Simulation summary

ordered W0.25Mo0.75S2 [P-6m2, hexagonal] by rev-vdW-DF2 (remark: without LO-TO splitting) → highest-frequency Γ mode without LO–TO splitting 461 cm-1
BBiO4 [I-4, tetragonal] by GGA-PBEsol (remark: without LO-TO splitting) → highest-frequency Γ mode without LO–TO splitting 916 cm-1
ZrTiS4 [P-3m1], -2.4% biaxial strain in the (0001) plane by PBE+D3(BJ) (remark: without LO-TO splitting) → highest-frequency Γ mode without LO–TO splitting 386 cm-1
intermetallic TiLi2Al [Fm-3m, cubic] by r²SCAN (remark: without LO-TO splitting) → highest-frequency Γ mode without LO–TO splitting 478 cm-1
Sn2CoZnS4 [P4/mmm] by PET-OMat-S (machine-learned potential) (remark: without LO-TO splitting) → highest-frequency Γ mode without LO–TO splitting 449 cm-1
ScVCl8 [P2] by SevenNet-l3i5+D3(BJ) (machine-learned potential) (remark: without LO-TO splitting) → highest-frequency Γ mode without LO–TO splitting 411 cm-1
intermetallic PdBi [P63/mmc, hexagonal] by r²SCAN (remark: without LO-TO splitting) → highest-frequency Γ mode without LO–TO splitting 175 cm-1
GaAlBN3 [P3m1, trigonal] by PET-MAD-S 1.6 (machine-learned potential) (remark: without LO-TO splitting) → highest-frequency Γ mode without LO–TO splitting 1188 cm-1
SnSiO3 [Pm-3m, cubic] by r²SCAN (remark: without LO-TO splitting) → highest-frequency Γ mode without LO–TO splitting 591 cm-1
In2SbCl [Pmn21], +2% uniaxial strain along [010] by PET-OMat-S (machine-learned potential) (remark: without LO-TO splitting) → highest-frequency Γ mode without LO–TO splitting 196 cm-1
ordered Ba0.5Sr0.5PbO3 [P4/mmm, tetragonal] by MACE-MPA-0 (machine-learned potential) (remark: without LO-TO splitting) → highest-frequency Γ mode without LO–TO splitting 615 cm-1
ordered BaZr0.5Ti0.5O3 [Fm-3m, cubic] by GGA-PBEsol (remark: without LO-TO splitting) → highest-frequency Γ mode without LO–TO splitting 780 cm-1
Na6NP [P-6m2, hexagonal] by GGA-PBEsol (remark: without LO-TO splitting) → highest-frequency Γ mode without LO–TO splitting 279 cm-1
hafnium carbide (HfC) [P3m1, trigonal] by PET-OMat-S (machine-learned potential) (remark: without LO-TO splitting) → highest-frequency Γ mode without LO–TO splitting 945 cm-1
ordered TiHg0.5Cd0.5 [Fm-3m, cubic] by MACE-MPA-0 (machine-learned potential) (remark: without LO-TO splitting) → highest-frequency Γ mode without LO–TO splitting 172 cm-1
PbGeSiN4 [Pm, monoclinic] by PET-OMAD-S+D3(BJ) (machine-learned potential) (remark: without LO-TO splitting) → highest-frequency Γ mode without LO–TO splitting 914 cm-1
HfZrS2Se2 [Pm], +2.4% uniaxial strain along [010], other dimensions held by PET-OMat-S+D3(BJ) (machine-learned potential) (remark: without LO-TO splitting) → highest-frequency Γ mode without LO–TO splitting 300 cm-1
lithium bismuth bromide (LiBiBr4) [R-3m, rhombohedral] by vdW-DF-C09 (remark: without LO-TO splitting) → highest-frequency Γ mode without LO–TO splitting 232 cm-1
barium titanium oxide (BaTiO3) [Amm2, orthorhombic], +1.5% [010] uniaxial strain by rigid-ion Morse (force field) (remark: doubtful; without LO-TO splitting) → highest-frequency Γ mode without LO–TO splitting 643 cm-1 [experimental value: unstrained BaTiO3 (Amm2): highest zone-centre phonon 532 cm⁻¹ (Raman scattering)]
ordered In0.5Ga0.5P0.5As0.5 [P-4m2, tetragonal], -2.4% biaxial strain parallel to (110) by GFN1-xTB (tight binding) (remark: without LO-TO splitting) → highest-frequency Γ mode without LO–TO splitting 368 cm-1
InBN2 [R3m, rhombohedral] by GGA-PBE (remark: without LO-TO splitting) → highest-frequency Γ mode without LO–TO splitting 1137 cm-1
InGaAl2N4 [P-42m], at 2.5 GPa by GGA-PBE (remark: without LO-TO splitting) → highest-frequency Γ mode without LO–TO splitting 664 cm-1
ordered W0.5Mo0.5Se2 [P-6m2, hexagonal], +2.25% (0001) biaxial strain, out-of-plane dimension fixed by PET-OMAD-S+D3(BJ) (machine-learned potential) (remark: without LO-TO splitting) → highest-frequency Γ mode without LO–TO splitting 347 cm-1
RbMg4YAs4 [P2/m] by MACE-MPA-0 (machine-learned potential) (remark: without LO-TO splitting) → highest-frequency Γ mode without LO–TO splitting 280 cm-1